According to r²SCAN, cubic ordered W0.75Mo0.25 (Fm-3m) has a V/N of 15.8 Å^3/atom.

Experiment gives SrSi2 (P4332) a volume of 23.26 Å³/atom (diffraction). According to r²SCAN, cubic strontium disilicide has a V/N of 23.4 Å^3/atom.

According to r²SCAN, orthorhombic La3Al2Ge2 (Immm) (NSP calculation) has a V/N of 26.2 Å^3/atom.

In the lab, Cu3SbSe4 (I-42m) shows a volume of 22.59 Å³/atom (diffraction). According to r²SCAN, tetragonal Cu3SbSe4 (I-42m) has a V/N of 22.7 Å^3/atom.